Calculated properties

YIn4N5 (Immm) was studied in MACE-MPA-0+D3(BJ) (machine-learned potential) (remark: without LO-TO splitting), where its maximum zone-center phonon frequency (no LO-TO splitting) equals 511 1/cm.
Eu2OTe (R-3m) was studied in MACE-MPA-0 (machine-learned potential) (remark: without LO-TO splitting), where its maximum zone-center phonon frequency (no LO-TO splitting) equals 210 1/cm.
Pb2NCl (P-4m2) was studied in LDA (remark: without LO-TO splitting), where its maximum zone-center phonon frequency (no LO-TO splitting) equals 402 1/cm.
rhombohedral indium(II) selenide (under biaxial strain of +1% in the (0001) plane) was studied in r²SCAN+rVV10 (remark: without LO-TO splitting), where its maximum zone-center phonon frequency (no LO-TO splitting) equals 224 1/cm. Experiment gives unstrained InSe (γ (3R), R3m) a highest zone-centre phonon of 225 cm⁻¹ (single crystal, A1 nonpolar mode, Raman scattering).
ordered PbZr0.5Hf0.5O3 (Pmm2) was studied in SevenNet-0 (machine-learned potential) (remark: without LO-TO splitting), where its maximum zone-center phonon frequency (no LO-TO splitting) equals 691 1/cm.
TiNbC (R3m) was studied in MACE-MPA-0 (machine-learned potential) (remark: without LO-TO splitting), where its maximum zone-center phonon frequency (no LO-TO splitting) equals 564 1/cm.
lutetium monotelluride (Fm-3m) (lattice parameters set to LaTe values) was studied in PET-MAD-S 1.6 (machine-learned potential) (remark: without LO-TO splitting), where its maximum zone-center phonon frequency (no LO-TO splitting) equals 77 1/cm.
A two-dimensional (2D) nanosheet of gallium monoselenide was studied in SCAN (remark: without LO-TO splitting), where its maximum zone-center phonon frequency (no LO-TO splitting) equals 314 1/cm.
CsCl-type PdLi (Pm-3m) was studied in PET-OMat-S (machine-learned potential) (remark: without LO-TO splitting), where its maximum zone-center phonon frequency (no LO-TO splitting) equals 366 1/cm.
α-quartz silicon(IV) oxide was studied in rigid-ion Morse (force field) (remark: without LO-TO splitting), where its maximum zone-center phonon frequency (no LO-TO splitting) equals 1052 1/cm. In experiments on it, the highest zone-centre phonon is 1157 cm⁻¹ (1.5 K, infrared reflectivity fit).
Within SevenNet-l3i5 (machine-learned potential), Li4MoFe3P4 (Amm2) (remark: without LO-TO splitting) is found to have a maximum zone-center phonon frequency (no LO-TO splitting) of 419 1/cm.
Within PBE, TaCo3 (Pm-3m) (lattice parameters set to TaRu3 values) (remark: without LO-TO splitting) is found to have a maximum zone-center phonon frequency (no LO-TO splitting) of 132 1/cm.
ordered ZnSe0.5Te0.5 (P3m1) ([1-100], [0001] shear strain component = +4.5%) was studied in MACE-MPA-0 (machine-learned potential) (remark: without LO-TO splitting), where its maximum zone-center phonon frequency (no LO-TO splitting) equals 190 1/cm.
tetragonal tungstia (P4/nmm) (+1.6% biaxial (001) strain at constant perpendicular cell length) was studied in LDA (remark: without LO-TO splitting), where its maximum zone-center phonon frequency (no LO-TO splitting) equals 993 1/cm.
GaScSi2O7 (C2) was studied in MACE-MPA-0 (machine-learned potential) (remark: without LO-TO splitting), where its maximum zone-center phonon frequency (no LO-TO splitting) equals 1086 1/cm.
Within MACE-MPA-0 (machine-learned potential), ordered Ba0.5Ca0.5HfO3 (Imm2) (remark: without LO-TO splitting) is found to have a maximum zone-center phonon frequency (no LO-TO splitting) of 764 1/cm.
NiAs-type chromium(II) telluride (P63/mmc) was studied in PET-OMat-S (machine-learned potential) (remark: without LO-TO splitting), where its maximum zone-center phonon frequency (no LO-TO splitting) equals 200 1/cm.
ordered Si0.5Ge0.25Sn0.25 (P3m1) (under biaxial strain of -3% in the (0001) plane) was studied in PBE (remark: without LO-TO splitting), where its maximum zone-center phonon frequency (no LO-TO splitting) equals 379 1/cm.
PbGe3Si2N8 (C2) was studied in PET-MAD-S 1.6 (machine-learned potential) (remark: without LO-TO splitting), where its maximum zone-center phonon frequency (no LO-TO splitting) equals 950 1/cm.
ordered PbSe0.5Te0.5 (P4mm) (ε_[001] = +1%, uniaxial) was studied in PBEsol (remark: without LO-TO splitting), where its maximum zone-center phonon frequency (no LO-TO splitting) equals 102 1/cm.
Within r2SCAN, ordered W0.5Mo0.5O3 (P4mm) (remark: without LO-TO splitting) is found to have a maximum zone-center phonon frequency (no LO-TO splitting) of 1031 1/cm.
K3TaNb2O9 (P4/mmm) was studied in PBEsol (remark: without LO-TO splitting), where its maximum zone-center phonon frequency (no LO-TO splitting) equals 818 1/cm.
NbWCSi (P4/mmm) was studied in MACE-MPA-0 (machine-learned potential) (remark: without LO-TO splitting), where its maximum zone-center phonon frequency (no LO-TO splitting) equals 490 1/cm.
Within SevenNet-0 (machine-learned potential), Fe2RhNi5 (Pmmm) (remark: without LO-TO splitting) is found to have a maximum zone-center phonon frequency (no LO-TO splitting) of 277 1/cm.
cubic barium dichloride (ε_[001] = +1.5%, uniaxial) was studied in PBE (remark: without LO-TO splitting), where its maximum zone-center phonon frequency (no LO-TO splitting) equals 154 1/cm.
Within PBE, Sc2AlN3 (P-3m1) (at 3 GPa) (remark: without LO-TO splitting) is found to have a maximum zone-center phonon frequency (no LO-TO splitting) of 695 1/cm.
Within EAM (force field), B2 NiAl (Pm-3m) (-2.4% uniaxial strain along [001]) (remark: without LO-TO splitting) is found to have a maximum zone-center phonon frequency (no LO-TO splitting) of 327 1/cm.
Within SevenNet-l3i5 (machine-learned potential), CoNi2SO6 (R3) (remark: without LO-TO splitting) is found to have a maximum zone-center phonon frequency (no LO-TO splitting) of 819 1/cm.
Within PBEsol, AgCu2Sn (F-43m) (remark: without LO-TO splitting) is found to have a maximum zone-center phonon frequency (no LO-TO splitting) of 165 1/cm.
Within PET-MAD-S 1.6 (machine-learned potential), ordered AlP0.25As0.75 (Amm2) (remark: without LO-TO splitting) is found to have a maximum zone-center phonon frequency (no LO-TO splitting) of 395 1/cm.
A sheet of C (-1.2% biaxial strain in its plane) was studied in PBEsol (remark: without LO-TO splitting), where its maximum zone-center phonon frequency (no LO-TO splitting) equals 1657 1/cm.
ZrSiN2 (P4/mmm) was studied in MACE-MPA-0 (machine-learned potential) (remark: without LO-TO splitting), where its maximum zone-center phonon frequency (no LO-TO splitting) equals 516 1/cm.